Task: estimate the SevenNet-l3i5+D3(BJ) (machine-learned potential) result for alpha-Bi2SeO5 (remark: without LO-TO splitting).
Answer: top zone-centre optical mode 769 1/cm

Task: estimate the Stillinger-Weber (force field) result for Cd2ZnSe3 in P3m1 (remark: without LO-TO splitting).
Answer: top zone-centre optical mode 313 1/cm

Task: estimate the CHGNet 0.3.0 (machine-learned potential) result for Zn2Cd4SeTe5 in P3m1 ((0001) biaxial strain, ε = -3%) (remark: without LO-TO splitting).
Answer: top zone-centre optical mode 163 1/cm

Q: What does DFT-r2SCAN give for Ge (remark: without LO-TO splitting)?
A: The top zone-centre optical mode is 296 1/cm.
In the lab, it shows a highest zone-centre phonon of 301 cm⁻¹ (Raman spectroscopy).

Task: estimate the rVV10 result for Sc2Se2Te in R-3m (remark: without LO-TO splitting).
Answer: top zone-centre optical mode 259 1/cm

Task: estimate the DFT-PBEsol result for Zr2FeHg in P4/mmm (remark: without LO-TO splitting).
Answer: top zone-centre optical mode 213 1/cm

Q: What does DFT-r2SCAN give for Zn2SiO4 in I-42d (at 9 GPa) (remark: without LO-TO splitting)?
A: The top zone-centre optical mode is 974 1/cm.

Task: estimate the MACE-MPA-0 (machine-learned potential) result for Y2Pt2Sn in Immm (remark: without LO-TO splitting).
Answer: top zone-centre optical mode 165 1/cm

Task: estimate the DFT-HSE06 result for Ta2NbGa2 in P4/mbm (remark: without LO-TO splitting).
Answer: top zone-centre optical mode 309 1/cm

Task: estimate the BLYP result for ScRuNiIn in F-43m (remark: without LO-TO splitting).
Answer: top zone-centre optical mode 204 1/cm

Q: What does optPBE-vdW give for InGaSe2Te in Cm (remark: without LO-TO splitting)?
A: The top zone-centre optical mode is 272 1/cm.

Q: What does SevenNet-l3i5 (machine-learned potential) give for Co2NiGe2 in R3m ([11-20] axis strained by +1.6%, remaining dimensions unchanged) (remark: without LO-TO splitting)?
A: The top zone-centre optical mode is 260 1/cm.

Task: estimate the DFT-PBEsol result for BeCd3S4 in I-42m (with the lattice vectors of BeCd3Se4) (remark: without LO-TO splitting).
Answer: top zone-centre optical mode 381 1/cm

Task: estimate the SevenNet-l3i5 (machine-learned potential) result for Cd2AlBiO6 in R3 (remark: without LO-TO splitting).
Answer: top zone-centre optical mode 616 1/cm

Q: What does Stillinger-Weber (force field) give for CdZn3S2Te2 in R3m (remark: without LO-TO splitting)?
A: The top zone-centre optical mode is 435 1/cm.

Q: What does DFT-PBEsol give for CsLiS in P63/mmc (remark: without LO-TO splitting)?
A: The top zone-centre optical mode is 359 1/cm.

Task: estimate the DFT-PBEsol result for In2PBi in P3m1 (remark: without LO-TO splitting).
Answer: top zone-centre optical mode 303 1/cm

Q: What does DFT-r2SCAN give for KNaS in Pnma (remark: without LO-TO splitting)?
A: The top zone-centre optical mode is 340 1/cm.

Task: estimate the rVV10 result for 3R-TaSe2 (shear strain of +4.5% between the [1-100] and [11-20] directions) (remark: without LO-TO splitting).
Answer: top zone-centre optical mode 237 1/cm

Q: What does DFT-PBEsol give for CsLiO2Cl in Cm (remark: without LO-TO splitting)?
A: The top zone-centre optical mode is 1193 1/cm.

Q: What does DFT-PBEsol give for BaO in P63/mmc (at 6 GPa) (remark: without LO-TO splitting)?
A: The top zone-centre optical mode is 307 1/cm.
Experimentally, BaO (Fm-3m) at ambient pressure has a highest zone-centre phonon of 146 cm⁻¹ (infrared TO mode).

Q: What does DFT-PBEsol give for Pb2TiNbO6 in P4/mmm ((001) biaxial strain, ε = -1%) (remark: without LO-TO splitting)?
A: The top zone-centre optical mode is 612 1/cm.

Q: What does HISS give for Ta2MoN3 in R32 (ε_[0001] = -1%, uniaxial) (remark: without LO-TO splitting)?
A: The top zone-centre optical mode is 624 1/cm.

Q: What does vdW-DF2 give for KBeAs in P-6m2 (remark: without LO-TO splitting)?
A: The top zone-centre optical mode is 496 1/cm.